Benchmark for CrTi2O5 (C2/c)

Volume: calculated: HSE06 hybrid DFT 10.42 Å³/atom; r2SCAN meta-GGA 10.37 Å³/atom | expt.: 10.37 Å³/atom (diffraction)